| Formula | Space group | Case | Method | Remark | Result | experiment |
|---|---|---|---|---|---|---|
| dihafnium sulfide | P6$_{3}$/mmc, no. 194 | +1.2% biaxial strain in the (10-10) plane | MACE-MPA-0 (machine-learned potential) | - | lowest optical phonon at the zone centre (negative if imaginary) 57.87 cm⁻¹ | - |
| Sc2ZnCdSn2 | Amm2 | - | GGA-PBEsol | - | density of states within about 0.4 eV of the Fermi level 0.450 states/eV per atom; highest zone-centre vibration of the computed cell 221.3 cm⁻¹ | - |
| AgAlGeSe4 | I-4 | - | MACE-MPA-0 (machine-learned potential) | - | volume 26.2 Å³/atom | - |
| Si6C3Sn2Ge | Fmm2 | - | r²SCAN | - | highest zone-centre vibration of the computed cell 701.6 cm⁻¹; energy of mixing from Si2CSn and Si2CGe in the Fmm2 structure 1.067 meV/atom | - |
| AlRbBr$_{3}$Cl$_{3}$ | P1, no. 1 | - | GGA-PBEsol | - | volume 35.5 Å³/atom | - |
| Ca4Bi6O13 | Amm2 | - | r²SCAN | - | volume 16.3 Å³/atom | - |
| W$_{3}$Te | Pm$\bar{3}$n, no. 223 | on the lattice of Nb3Te | DFT-LDA | - | density of states within about 0.2 eV of the Fermi level 0.680 states/eV per atom | - |
| SnNi$_{2}$Pd | P4/mmm, no. 123 | - | LDA (VWN) | - | computed band gap 0.00 eV | - |
| Cd$_{3}$Be$_{2}$SeS$_{4}$ | Cm, no. 8 | - | HSE | - | computed band gap 2.75 eV | - |
| TiHfCN | I4$_{1}$md, no. 109 | - | GGA-PBEsol | without LO-TO splitting | highest zone-center phonon 676 cm-1 | - |
| Tl2PdHgF6 | C2/m | - | SevenNet-l3i5 (machine-learned potential) | - | formation energy -1.56 eV/atom | - |
| Zr2TaC2N | I4/mmm | - | BEEF-vdW | - | density of states within about 0.2 eV of the Fermi level 0.292 states/eV per atom | - |
| Zn2Sn2P3Sb | C2 | - | r²SCAN | - | formation energy -0.20 eV/atom | - |
| AlPO4 | P21 | -2.4% biaxial strain in the (001) plane | r²SCAN | - | volume 14.7 Å³/atom | unstrained AlPO4 (P3121): volume = 12.89 Å³/atom (diffraction) |
| B1 calcium polonide | - | - | r²SCAN | - | static dielectric constant 12.6 | - |
| TiSi3O8 | Cmmm | - | rVV10 | - | volume 8.8 Å³/atom | - |
| CdNa$_{2}$GeTe$_{2}$Se$_{2}$ | C2, no. 5 | - | PBE0 | - | computed band gap 2.15 eV | - |
| SnPt$_{2}$Co | P4/mmm, no. 123 | on the lattice of RhPt2Sn | r²SCAN | without LO-TO splitting | highest zone-center phonon 186 cm-1 | - |
| In4Al2AsSb5 | P3m1 | +2% biaxial strain in the (0001) plane | GGA-PBEsol | - | lowest optical phonon at the zone centre (negative if imaginary) 24.33 cm⁻¹ | - |
| Zn$_{2}$CdTe$_{3}$ | C222$_{1}$, no. 20 | - | GGA-PBEsol | - | volume 29.8 Å³/atom | - |
| Ge$_{3}$Si | P3m1, no. 156 | +1% biaxial strain in the (0001) plane | r²SCAN | - | computed band gap 0.17 eV | - |
| LuNaAs$_{2}$O$_{7}$ | C2, no. 5 | - | optB88-vdW | doubtful: it includes the strain energy of another functional's geometry | formation energy -2.13 eV/atom | - |
| WMoHfC$_{2}$ | R3m, no. 160 | - | SevenNet-0 (machine-learned potential) | - | formation energy -0.30 eV/atom | - |
| TaNS | R-3m | - | r2SCAN+D3(BJ) | - | computed smallest direct gap 1.060 eV | - |